Simulation summary

As measured, BaO2 (I4/mmm) has a volume of 16.33 Å³/atom (diffraction). When BaO2 (P63/mmc) is calculated with r²SCAN, the mean atomic volume is 19.8 Å³/atom.

When CrTiCl2F4 (C2/c) is calculated with r²SCAN+U, the maximum magnetic moment on an individual atom is 2.45 μ_B, the magnetization is 0.00 T and the FM stabilisation energy against the most favourable competing order is -2 meV per magnetic atom.

When CoNi2Pt (P4/mmm) is calculated with r²SCAN, the net magnetization is 1.01 μB per atom.

When Li4AuAs2 (C2/m) is calculated with r²SCAN, the net magnetization is 0.00 μB per atom.

When Fe3Co3Si4 (C2/m) is calculated with r²SCAN, the net magnetization is 0.70 μB per atom.

We ran r²SCAN on SrNiRuB2 (P4/nmm) and found that its B0 is 78 GPa.

When Ca2Fe2O5 (Pmc21) is calculated with r²SCAN, the net magnetization is 0.00 μB per atom.

In the lab, LaF3 (P-3c1) shows a density of 5.936 g/cm³ and a cohesive energy of 6.13 eV per atom (heats of formation). When LaF3 (P63/m) is calculated with r²SCAN, the D_calc is 4.93 g cm⁻³, the decomposition energy ΔEd (compound minus competing phases) is 46 meV per atom and the E_coh is 6.10 eV/atom.

When spinel MnRh2O4 is calculated with r²SCAN+U, the maximum magnetic moment on an individual atom is 4.04 μ_B, the magnetization is 0.00 T and the FM stabilisation energy against the most favourable competing order is -10 meV per magnetic atom.

When NaAlS2 (R-3m) is calculated with r²SCAN, the D_calc is 2.65 g cm⁻³, the decomposition energy ΔEd (compound minus competing phases) is 41 meV per atom and the E_coh is 4.02 eV/atom.

When KLaMn2Ge2 (P4/nmm) is calculated with r²SCAN, the net magnetization is 0.00 μB per atom.

We ran r²SCAN on MoBP (P63/mmc) and found that its E_f is 0.58 eV/atom.

When RuO2F (C2/c) is calculated with r²SCAN, the net magnetization is 0.00 μB per atom.

When Ba2ScOsO6 (Cmcm) is calculated with r²SCAN, the maximum magnetic moment on an individual atom is 1.29 μ_B and the magnetization is 0.26 T.

When HfGeS (P4/nmm) is calculated with r²SCAN, the shear modulus is 89.5 GPa and the modulus of elasticity in tension is 220 GPa.

We ran r²SCAN+U on Cs2SrCoO4 (P21/m) and found that its maximum magnetic moment on an individual atom is 2.96 μ_B, its magnetization is 0.00 T and its FM stabilisation energy against the most favourable competing order is -5 meV per magnetic atom.